Calculated properties

## MnCoAl<sub>2</sub> (110) surface (P4/mmm), 5.9 Å film
r2SCAN meta-GGA results
computed electronic band gap: 0.00 eV

## Ga<sub>2</sub>BAs<sub>3</sub> (P3m1), neutral B interstitial (B<sub>i</sub>), 24-atom cell, from the pure elements
rev-vdW-DF2 results
remark: doubtful: it includes the strain energy of another functional's geometry
formation enthalpy: 2.28 eV

## Cu2TlSe2 (I4/mmm), (100) surface, 7.6 Å film
WC results
electronic DOS in a window of about ±0.2 eV centered on the Fermi energy: 0.532 states/eV per atom

## Ge<sub>2</sub>Sb<sub>2</sub>Te<sub>5</sub> (010) surface (Cm), 6.0 Å film
r2SCAN meta-GGA results
electron affinity χ: 3.81 eV

## MgCd<sub>2</sub>Zn<sub>2</sub>Te<sub>5</sub> (010) surface (Imm2), 8.9 Å film
DFT (PBEsol) results
computed electronic band gap: 1.66 eV

## güggenite (MgCu<sub>2</sub>O<sub>3</sub>), (100) surface plane, 4.0 Å film
DFT (PBEsol) results
electron affinity χ: 5.07 eV

## MgCdTi<sub>2</sub>O<sub>6</sub> (R3), neutral Ti-site vacancy (V<sub>Ti</sub>) (site 2 of 2), 40-atom cell
DFT (PBEsol) results
average outward movement of the atoms coordinating the defect site: 0.259 angstrom
maximum host-atom displacement Δr<sub>max</sub>: 0.401 angstrom

## Al<sub>2</sub>PAs (P3m1), Hg dopant on an Al site (Hg<sub>Al</sub>) (next to 3 As and 1 P), 1 in 18
r2SCAN meta-GGA results
remark: doubtful: it includes the strain energy of another functional's geometry
ΔE<sub>sub</sub>: 2.54 eV

## InAlPSb (11-20) surface (R3m), 6.4 Å film
PET-OMat-S (machine-learned potential) results
surface energy: 0.55 J/m2

## NaSbSeTe (R3m), neutral Sb-on-Na antisite, 28-atom cell
DFT (PBEsol) results
average outward movement of the atoms coordinating the defect site: -0.129 angstrom
maximum host-atom displacement Δr<sub>max</sub>: 0.174 angstrom

## Sc<sub>3</sub>AlN<sub>4</sub> (R-3m), neutral Sc-site vacancy (V<sub>Sc</sub>) (site 1 of 2), 32-atom cell, from the pure elements
PET-OMat-S (machine-learned potential) results
formation enthalpy: 9.30 eV

## Sn<sub>2</sub>GeSeTe<sub>2</sub> (P3m1), neutral Sn-on-Se antisite defect (Sn<sub>Se</sub>), 24-atom cell
DFT (PBEsol) results
average outward movement of the atoms coordinating the defect site: -0.017 angstrom
maximum host-atom displacement Δr<sub>max</sub>: 0.117 angstrom

## TaTiCN (P4/mmm), neutral C-on-N antisite defect (C<sub>N</sub>), 32-atom cell, from the pure elements
r2SCAN meta-GGA results
formation enthalpy: 0.86 eV

## SnPtS<sub>4</sub>, free-standing 2D crystal
DFT-LDA results
conduction-band effective mass: 0.49 m_0

## Cd<sub>2</sub>ZnTe<sub>3</sub> (I-4m2), Cu dopant on a Zn site (Cu<sub>Zn</sub>), 1 in 5
DFT (PBE) results
remark: doubtful
ΔE<sub>sub</sub>: 1.21 eV

## chalcopyrite CuGaSe<sub>2</sub>, Mg dopant on a Cu site (Mg<sub>Cu</sub>), 25% Mg
PBE+D3(BJ) results
computed highest occupied to lowest unoccupied eigenvalue gap: 0.000 eV

## HfTiO4 (P21/m)
MACE-MPA-0 (machine-learned potential) results
volume: 11.9 Å3/atom

## TiTaS<sub>2</sub> (100) surface (Imm2), 9.8 Å film
DFT (PBEsol) results
remark: doubtful: it includes the strain energy of another functional's geometry
surface energy: 1.86 J/m2

## MgO
HSE06@PBE results
computed electronic band gap: 6.89 eV
observed: band gap = 8.0 eV (probably optical gap)

## CdTe (110) surface, 9.3 Å film
RPBE results
VBM depth below vacuum: 5.24 eV
observed: ionisation energy = 5.78 eV ((110) face)

## LiTi<sub>2</sub>O<sub>4</sub> (010) surface (Imm2), 10.0 Å film
MACE-MPA-0 (machine-learned potential) results
surface energy: 0.54 J/m2

## B11 TiAg, Au dopant on an Ag site (Au<sub>Ag</sub>), 1 in 16
LAK results
electronic DOS in a window of about ±0.4 eV centered on the Fermi energy: 0.488 states/eV per atom

## chalcopyrite AgGaS<sub>2</sub> (110) surface, 4.1 Å film
HSE06+D3(BJ)-ATM results
computed minimum direct band gap: 3.666 eV
observed: bulk AgGaS2 (chalcopyrite, I-42d): band gap = 2.69 eV (300 K, direct)

## TiNbN2 (I41/amd), (001) surface, 8.6 Å film
optB86b-vdW results
work function φ: 3.15 eV